DFT results

crystal; symmetry; system; method; remark; result; experimental value
Ta4GaGe; I422; -; HSEsol+SOC; -; theoretical band-gap energy 0.00 eV; -
RbRhS2; R-3m; -; DFT-PBEsol; -; mean atomic volume 20.4 A^3/atom; -
TaNi6Cd; P4/mmm; -; DFT-PBEsol; -; "DOS near EF (about ±0.2 eV) 0.881 states/eV per atom; G_Hill 88.89 GPa; Hill Young's modulus EH 232.9 GPa; C11 281.6 GPa; C12 170.8 GPa; C13 166.3 GPa"; -
lanthanum scandium oxide; P21/m; -; HSE06+BSE; doubtful; "binding energy of the first direct exciton 0.646 eV; spectral position of the lowest-energy bright exciton 4.782 eV; n(589 nm) with excitonic effects 2.018"; LaScO3 (Pnma): refractive index 2.11 (film, ellipsometry at 400 nm)
Rb2ZrCl2Br4; C2/m; +1% uniaxial strain along [010]; DFT-PBEsol; without LO-TO splitting; highest-frequency Γ mode without LO–TO splitting 306 cm⁻¹; -
MgCeSn; I4/mmm; -; DFT-r2SCAN; -; net magnetic moment μ 0.39 μB per atom; -
LaTiPt2Ge2; P-3m1; -; DFT-PBEsol; -; bulk modulus 134 GPa; -
K2TlVSe4; I-42m; -; DFT-r2SCAN; -; mean atomic volume 30.6 A^3/atom; -
Zr8Sn3Ge; P422; -; DFT-HSE06; -; theoretical band-gap energy 0.00 eV; -
alpha-SnSe; Pnma; -1.6% uniaxial strain along [100]; r2SCAN+rVV10; without LO-TO splitting; highest-frequency Γ mode without LO–TO splitting 196 cm⁻¹; -
InAlB2As4; Pmm2; on the lattice of InAlB2P4; evGW@r2SCAN; -; theoretical minimum vertical band gap 0.822 eV; -
LuRu2B2; I4/mmm; -; DFT-PBEsol; -; theoretical band-gap energy 0.00 eV; -
BaS2; Immm; -; PBEsol+D3(BJ); -; theoretical band-gap energy 0.85 eV; BaS2 (C2/c): band gap 2.72 eV (nanostructure, diffuse reflectance)
zinc-blende GaSb; F-43m; -1.2% biaxial strain in the (111) plane; DFT (LDA); -; "elastic strain energy 3.154 meV per atom; mean in-plane stress σ∥ (positive = tensile) -1.556 GPa"; -
Hg4ZnSe2Te3; Imm2; -; PET-OMAD-S (machine-learned potential); -; enthalpy of formation -0.22 eV atom⁻¹; -
SrSnSb2O8; C2/m; -; DFT-PBEsol; without LO-TO splitting; highest-frequency Γ mode without LO–TO splitting 782 cm⁻¹; -
diindium selenide; P-3m1; on the lattice of In2Te; DFT-HSE06; -; "DOS near EF (about ±0.2 eV) 0.156 states/eV per atom; Fermi velocity averaged over the Fermi surface 5.989 10⁵ m/s"; -
FeIr2Rh; I-4m2; at 6 GPa; mBEEF; -; net magnetic moment μ 0.85 μB per atom; -
wolframite-type magnesium wolframate; P2/c; +1.6% biaxial strain in the (001) plane; WC; -; theoretical minimum vertical band gap 3.447 eV; unstrained MgWO4 (wolframite, P2/c): band gap 4.06 eV (direct, optical absorption)
Zr2Ta2SiGe; Imma; -; DFT-r2SCAN; without LO-TO splitting; highest-frequency Γ mode without LO–TO splitting 346 cm⁻¹; -
Mo2WRu3Ni6; C2/m; -3.6% biaxial strain in the (001) plane; vdW-DF2; -; "DOS near EF (about ±0.4 eV) 0.978 states/eV per atom; elastic strain energy 51.82 meV per atom; mean in-plane stress σ∥ (positive = tensile) -17.80 GPa"; -
TlGeGaF6; P3; -; DFT-PBEsol; -; mean atomic volume 17.1 A^3/atom; -
TiMoGe2Si2; Amm2; -; DFT-PBEsol; -; θD^el 589.3 K; -
CuBi2VO6; C2/m; on the lattice of CuBi2MnO6; DFT-r2SCAN; doubtful: a control may not isolate what it is meant to, or may not be quite as described; lowest Γ-point phonon frequency excluding acoustic modes (imaginary reported as negative) -56.57 cm⁻¹; -
Ni3CuN; Pm-3m; -; DFT-r2SCAN; -; enthalpy of formation -0.01 eV atom⁻¹; -
mercury(II) selenide; P3221; -2.25% uniaxial strain along [1-100]; DFT (LDA); -; lowest Γ-point phonon frequency excluding acoustic modes (imaginary reported as negative) 28.99 cm⁻¹; -
Al2NP; Pmn21; -; r2SCAN+D4; doubtful; CBM effective mass 0.36 m0; -
PtGaAl2; Cmcm; -; SevenNet-l3i5 (machine-learned potential); -; mean atomic volume 16.7 A^3/atom; -
Rb2TeS2F4; C2/m; -; DFT-r2SCAN; doubtful: two programs disagree under PBEsol; unit-cell edge length a 12.32 angstrom; -
MgAlIn2; I-4m2; +1.5% biaxial strain in the (001) plane; DFT-r2SCAN; -; strain component in the direction normal to (001) -1.380 %; -
anatase (titanium(IV) oxide); -; -; DFT-r2SCAN; -; mean atomic volume 11.5 A^3/atom; volume 11.35 Å³/atom (298 K, diffraction)
zinc-blende gallium mononitride; F-43m; -; PBEsol+D3(BJ); without LO-TO splitting; highest-frequency Γ mode without LO–TO splitting 550 cm⁻¹; highest zone-centre phonon 552 cm⁻¹